Calculated properties

- WNiB (space group Cmcm): r2SCAN+rVV10 atomic volume 10.3 A^3/atom
- Ag2SrSnCl6 (space group R3): GGA-PBEsol isotropic shear modulus μ (Hill approximation) 5.30 GPa, modulus of elasticity (Hill average) 15.13 GPa, elastic stiffness constant C11 44.53 GPa, elastic stiffness constant C12 34.79 GPa, elastic stiffness constant C13 31.33 GPa
- 4H-SiC, (0001) plane strained biaxially by -1.2%: GGA-PBEsol atomic volume 10.1 A^3/atom [measured: unstrained SiC (R3m): volume 10.33 Å³/atom (diffraction)]
- LaYPd2Ga2 (space group P-3m1), on the lattice of LaScPd2Ga2: vdW-DF2 average DOS within approximately ±0.2 eV of the Fermi level 0.750 states/eV per atom
- Bi2PS (space group R-3m): MS-B86bl formation energy 0.08 eV atom⁻¹
- In2SnTi5O2 (space group I4/mmm): BLYP+U atomic volume 18.1 A^3/atom
- YGe3 (space group Cmcm), +1% strain applied along the [010] axis: WC average DOS within approximately ±0.2 eV of the Fermi level 0.307 states/eV per atom
- Zn2CdMgO4 (space group R3m): GGA-PBEsol elastic stiffness constant C13 89.75 GPa, elastic stiffness constant C33 224.3 GPa, elastic stiffness constant C44 22.08 GPa, ν (Hill average) 0.386, polycrystalline longitudinal elastic wave velocity vl 5.543 km s⁻¹, transverse sound velocity vt of the polycrystalline aggregate 2.393 km s⁻¹